Simulation summary

compound; space group; theory; calculated band gap Eg [eV]; observed
orthorhombic mercury tin fluoride (HgSnF8); Cmmm; r²SCAN+rVV10; 1.65; -
triclinic BAsO3; P1; DFT-r2SCAN; 4.96; -
tetragonal protactinium fluoride (PaF5); P4/nbm; DFT-HSE06; 5.36; -
hexagonal CaPd2Zn3 intermetallic; P6/mmm; DFT-r2SCAN; 0.00; -
NaYMn2O6; R32; DFT-r2SCAN; 1.41; -
CsLiF2; P4/nmm; r²SCAN+rVV10; 6.87; -
cubic magnesium palladium hydride (MgPd3H); Pm-3m; DFT-r2SCAN; 0.00; -
rhombohedral YCo2Ni intermetallic; R-3m; DFT-r2SCAN; 0.00; -
rhombohedral aluminum phosphide (AlP); R3m; DFT-HSE06; 2.63; AlP (F-43m): band gap = 2.45 eV (300 K, indirect absorption edge)
tetragonal Mg2SiS4; I-42m; DD-RSH-CAM; 5.81; -
monoclinic lithium beryllium titanium oxide (Li2BeTiO4); Pc; DFT-HSE06; 6.49; -
rhombohedral yttrium aluminum hydride (YAlH6); R-3m; DFT-HSE06; 3.08; -
hexagonal SrIr intermetallic; P63/mmc; DFT-r2SCAN; 0.00; -
orthorhombic LaRhPb2 intermetallic; Cmcm; DFT-r2SCAN; 0.00; -
monoclinic NiFe2OF6; Cc; r²SCAN+U; 0.27; -
rhombohedral potassium magnesium antimonide (K4MgSb2); R-3m; DFT-HSE06; 1.15; -
ZrTe2I2; Cm; r²SCAN+D4; 0.98; -
TlCuP2S6; R3; DD-r²SCANH with spin-orbit coupling; 1.62; -
Pb2MnTiO6; I4mm; DFT-r2SCAN; 1.35; -
Ba2RuO3(BO3); R-3m; DFT-r2SCAN; 1.37; -
trigonal sodium lanthanum antimonide (Na3LaSb2); P-3m1; r²SCAN+rVV10; 0.93; -
tetragonal sodium silver selenide (NaAgSe); P4/nmm; DFT-r2SCAN; 0.55; -
triclinic BaGe3P2S4; P1; r²SCAN+rVV10; 1.39; -
Cd2P3I; C2/c; DFT-PBE; 1.03; band gap = 1.74 eV (powder)